First-principles data

Task: estimate the r²SCAN result for the (11-20) facet of ordered TaAs0.5P0.5 (P-6m2) (d_slab = 10.0 Å).
Answer: density of states within about 0.2 eV of the Fermi level 0.317 states/eV per atom

Task: estimate the GGA-PBE result for a sheet of In2Al2Se3Te3.
Answer: lattice constant a 3.981 Å, lattice constant b 7.103 Å and height between the outermost atoms 7.077 Å

Task: estimate the PBE+D3(BJ) result for the (100) facet of Sn3Si2CGe4 (Imm2) (d_slab = 8.0 Å).
Answer: density of states within about 0.2 eV of the Fermi level 0.398 states/eV per atom

Q: What does GGA-PBEsol give for the (010) facet of MoWO5 (Amm2) (d_slab = 5.6 Å)?
A: The density of states within about 0.2 eV of the Fermi level is 0.266 states/eV per atom.

Q: What does GGA-PBE give for a sheet of In2Ga2SeSTe2 (remark: doubtful)?
A: The ionization energy is 5.4 eV.

Q: What does GGA-PBE give for the (100) facet of Si2C (Imm2) (d_slab = 8.1 Å)?
A: The ionization energy is 5.2 eV.

Task: estimate the r²SCAN result for the (001) surface of MgO (Fm-3m) (8.4 Å film).
Answer: mean distance to the nearest neighbour 2.090 Å, distance between the film's outermost nuclei 6.345 Å and shortest distance between two atoms 2.082 Å

Task: estimate the GGA-PBEsol result for the neutral Zr vacancy in C15 Mo2Zr (24 atoms per supercell).
Answer: density of states within about 0.4 eV of the Fermi level 0.847 states/eV per atom

Task: estimate the BLYP result for the (110) facet of CoMo2S4 (C2/m) (d_slab = 9.2 Å).
Answer: work function 4.6 eV

Q: What does GGA-PBEsol give for the (100) facet of Ga3Ir (P4_2/mnm) (d_slab = 16.2 Å)?
A: The surface energy is 1.6 J/m2.

Q: What does DFT-LDA give for a neutral H interstitial defect in Si2N2O (Cmc2_1) (40-site supercell, all Δμ = 0 relative to the elemental phases) (remark: doubtful: it includes the strain energy of another functional's geometry)?
A: The defect formation energy is 2.7 eV.

Task: estimate the HSE06@PBE result for the (111) facet of vacancy-ordered double perovskite Rb2TeCl6 (Fm-3m) (d_slab = 18.3 Å).
Answer: ionization energy 6.7 eV

Task: estimate the GGA-PBEsol result for Nb2TiN3 (Cmcm).
Answer: energy of formation -1.5 eV/atom

Q: What does PBE+D3(BJ) give for TiCl4 (P2/c)?
A: The volume is 25 Å³/atom.
Experimentally, TiCl4 (P21/c) has a volume of 29.62 Å³/atom (150 K, diffraction).

Task: estimate the RPBE result for the (11-20) facet of WC-type TaC (d_slab = 6.0 Å).
Answer: calculated band gap 0.0 eV

Q: What does rev-vdW-DF2 give for Mo2WZrSe2Te6 (Pm)?
A: The mean distance from W to its 6 nearest neighbours is 2.707 Å and the mean distance from Zr to its 6 nearest neighbours is 2.829 Å.

Q: What does WC give for Ru2YSi2 (I4/mmm)?
A: The density of states within about 0.4 eV of the Fermi level is 0.503 states/eV per atom.

Q: What does DFT-LDA give for the (111) facet of face-centered cubic Ag (d_slab = 7.2 Å)?
A: The work function is 5.0 eV.
Measurements on it find a work function of 4.6 eV (fcc, (111) face, 300 K, UPS secondary electron cutoff).

Q: What does GGA-PBEsol give for PbSb2O6-type CaSb2O6 (P-31m)?
A: The calculated band gap is 2.8 eV.
Experimentally, it has a band gap of 3.6 eV (layered structure).

Q: What does GGA-PBEsol give for the neutral In vacancy in ZB InAs (32-atom supercell, As-rich conditions)?
A: The defect formation energy is 3.0 eV.

Task: estimate the WC result for the (11-20) facet of NiAl2 (P-3m1) (d_slab = 9.7 Å) (remark: doubtful: it includes the strain energy of another functional's geometry).
Answer: surface energy 1.6 J/m2

Q: What does GFN1-xTB (tight binding) give for Ge (R-3m) (at a (111) biaxial strain of +1.6%)?
A: The calculated gap between filled and empty levels is 0.028 eV.

Task: estimate the GGA-PBE result for the (11-20) facet of ordered Sn0.25Si0.25Ge0.5 (R3m) (slab thickness 6.3 Å, H-passivated).
Answer: ionization energy 4.7 eV

Q: What does PET-OMAD-S (machine-learned potential) give for the (11-20) surface of HfTiC (R3m) (6.3 Å film)?
A: The surface energy is 2.7 J/m2.

Task: estimate the r²SCAN result for the neutral Al vacancy in Al2RhLi (Fm-3m) (32 atoms per supercell).
Answer: mean outward shift of the defect site's first shell of neighbours -0.090 Å and largest shift of a host atom 0.240 Å

Q: What does MACE-MPA-0 (machine-learned potential) give for the neutral S vacancy in ZnS (Imm2) (Zn-rich chemical potentials, 32 atoms per supercell, biaxial ε∥ = +0.75% in (110))?
A: The defect formation energy is 2.2 eV.

Q: What does GGA-PBEsol give for Pb2Mo (P6_422) (remark: without LO-TO splitting)?
A: The top optical phonon is 156 cm-1.

Task: estimate the PET-MAD-S 1.6 (machine-learned potential) result for SnSi5 (I-4m2).
Answer: bulk modulus 77 GPa

Task: estimate the HSE06@PBE result for Hf2MgSrO6 (I-42m).
Answer: calculated band gap 5.4 eV

Task: estimate the HSE06@PBE result for the (110) surface of ZrPtGe (F-43m) (10.8 Å film).
Answer: ionization energy 4.1 eV

Task: estimate the PBE+D3(BJ) result for Sn-site Bi in zinc-blende SnC (F-43m) (1 in every 16 substituted) (remark: doubtful: it includes the strain energy of another functional's geometry).
Answer: substitution energy 2.5 eV

Q: What does PBE+D3(BJ) give for PtPdTe2S2 (Pm)?
A: The density of states within about 0.4 eV of the Fermi level is 0.354 states/eV per atom.